{"compound": "Ca2AgInTe4", "space_group": "I-42m, No. 121", "method": "HSE06", "calculated E_g [eV]": 2.10}
{"compound": "Sc2InGaO6", "space_group": "P-3m1", "method": "PBEsol", "static k value": 26.0}
{"compound": "Nb3Se2", "space_group": "I4/mmm, No. 139", "method": "HSE06", "density of states within about 0.2 eV of the Fermi energy [states/eV per atom]": 0.297}
{"compound": "CuAu-ordered copper aluminum sulfide", "system": "under 9 GPa pressure", "method": "PBEsol", "V/N [Å³ per atom]": 16.6, "experimental value": "CuAlS2 (I-42d) at ambient pressure: volume 18.57 Å³/atom (diffraction)"}
{"compound": "ScIn2N3", "space_group": "Imm2, No. 44", "method": "LDA", "remark": "doubtful: it includes the strain energy of another functional's geometry", "heat of formation [eV/atom]": -0.73}
{"compound": "KSr2O6I", "space_group": "R-3", "method": "SevenNet-l3i5 (machine-learned potential)", "incompressibility [GPa]": 48}
{"compound": "Fe2CoPt6Ni3", "space_group": "C2/m, No. 12", "method": "optB88-vdW", "remark": "doubtful: it includes the strain energy of another functional's geometry", "heat of formation [eV/atom]": -0.15}
{"compound": "KAlSeTe", "space_group": "I2_12_12_1, No. 24", "method": "SOGGA", "remark": "doubtful: it includes the strain energy of another functional's geometry", "heat of formation [eV/atom]": -0.81}
{"compound": "SrLu2S2H4", "space_group": "I4/mmm", "system": "+0.5% uniaxial strain along [100]", "method": "LDA", "V/N [Å³ per atom]": 13.7}
{"compound": "Ir2RhCu", "space_group": "P4mm, No. 99", "method": "TPSS", "calculated E_g [eV]": 0.00}
{"compound": "YZr2Al", "space_group": "P4/mmm, No. 123", "method": "vdW-DF-cx", "density of states within about 0.2 eV of the Fermi energy [states/eV per atom]": 0.844}
{"compound": "ordered Cd0.2Zn0.8S0.8Se0.2", "space_group": "I-4m2, No. 119", "method": "r2SCAN", "remark": "without LO-TO splitting", "highest optical phonon frequency at Γ [cm-1]": 324}
{"compound": "Ge6Se2Te3S", "space_group": "C2, No. 5", "system": "keeping the Sn6Se2Te3S lattice", "method": "sX-LDA", "calculated direct gap E_g,dir [eV]": 0.768}
{"compound": "Ti2VGeSi5", "space_group": "C2, No. 5", "method": "HSE06", "V/N [Å³ per atom]": 13.6}
{"compound": "Ta5NbAs2P4", "space_group": "P1, No. 1", "method": "r2SCAN", "ω_max(Γ) of the simulation cell [cm-1]": 404.2, "formation energy referenced to the Fdd2 phases of Nb3AsP2 and Ta3AsP2 [meV atom⁻¹]": -0.816}
{"compound": "K2Mg2Si2O7", "space_group": "P-31m, No. 162", "system": "under 4.5 GPa pressure", "method": "HSE06", "V/N [Å³ per atom]": 11.0}
{"compound": "Hf2Pd3Ag", "space_group": "P4mm, No. 99", "system": "+1% strain applied along the [001] axis", "method": "r2SCAN", "density of states within about 0.2 eV of the Fermi energy [states/eV per atom]": 0.341, "strain energy [meV atom⁻¹]": 1.041, "uniaxial stress σ (positive in tension) [GPa]": 1.779}
{"compound": "La3YNi4", "space_group": "Cm, No. 8", "method": "LAK", "density of states within about 0.4 eV of the Fermi energy [states/eV per atom]": 0.771}
{"compound": "Fe2InPb", "space_group": "Imm2, No. 44", "method": "SOGGA11", "calculated E_g [eV]": 0.00}
{"compound": "CaSO4", "space_group": "I41/amd", "method": "SG4", "calculated E_g [eV]": 6.01}
{"compound": "TaMo3C2N2", "space_group": "P3m1", "method": "HSE06", "density of states within about 0.2 eV of the Fermi energy [states/eV per atom]": 0.257}
{"compound": "NbRuAl", "space_group": "P-6m2, No. 187", "method": "PBEsol", "heat of formation [eV/atom]": -0.27}
{"compound": "Hf2VTiN4", "space_group": "Pmm2, No. 25", "system": "keeping the Hf2ZrTiN4 lattice", "method": "optB86b-vdW", "magnetic moment per atom [μB per atom]": 0.14}
{"compound": "TaOBr2I", "space_group": "C2/m, No. 12", "method": "rVV10", "incompressibility [GPa]": 29}